Simulation summary

Crystal; Symmetry; System; experiment; Theory; Result
NaHg; Pmma; at 4 GPa, starting from the Pmma phase; -; LDA; electronic density of states near the Fermi level (within about 0.4 eV) 0.352 states/eV per atom
TiMn2S6; C2/m; at 4 GPa; -; r2SCAN+rVV10; V/N 17.4 Å³/atom
CoPt4Ni2Cu; P4mm; -; -; PBEsol; "electronic density of states near the Fermi level (within about 0.2 eV) 1.155 states/eV per atom; spin polarization P close to the Fermi level -45.15 %; Voigt–Reuss–Hill shear modulus 103.3 GPa; Young's modulus (Voigt–Reuss–Hill average) 271.9 GPa; C11 420.0 GPa; C12 142.2 GPa"
beta-zinc pyrovanadate; C2/m; -; -; HSE06; "a 6.938 Å; b 8.411 Å; lattice parameter c 5.001 Å; density 4.130 g cm⁻³; mean NN distance 1.749 Å; cell angle beta (conventional cell) 108.3 deg"
AgAlS2; R3m; -; -; PET-OMAD-S (machine-learned potential); "Voigt–Reuss–Hill shear modulus 30.56 GPa; Young's modulus (Voigt–Reuss–Hill average) 81.88 GPa; energy difference ΔE with respect to the Ama2 phase -52.74 meV/atom; ν_VRH 0.340; polycrystalline longitudinal elastic wave velocity vl 5.231 km s⁻¹; polycrystalline shear wave velocity 2.578 km s⁻¹"
C10H8Br2Cl2N2Pd; P-1; -; volume 14.00 Å³/atom (150 K, diffraction); rVV10; V/N 13.7 Å³/atom
Ca3Fe2O4Cl2; I4/mmm; on the lattice of Sr3Fe2O4Cl2; -; BEEF-vdW; net magnetic moment μ 0.63 μB/atom
Zr2Co3Ni; R-3m; biaxial ε∥ = +1.5%, (10-10) plane; -; mBEEF; electronic density of states near the Fermi level (within about 0.2 eV) 1.252 states/eV per atom
Fe10CoPt; P-1; -; -; PBEsol; net magnetic moment μ 2.29 μB/atom
CF3I; Cmce; at 0.5 GPa; -; HSE06+D3(BJ); "computed Eg (direct) 4.746 eV; hole effective mass (harmonic mean over directions) 1.674 m0"
Au3Hg4; I4/mmm; -; -; r2SCAN; computed band gap Eg 0.00 eV
C32H30O8S2; P-1; -; volume 9.78 Å³/atom (100 K, diffraction); PET-OMAD-S+D3(BJ) (machine-learned potential); V/N 9.3 Å³/atom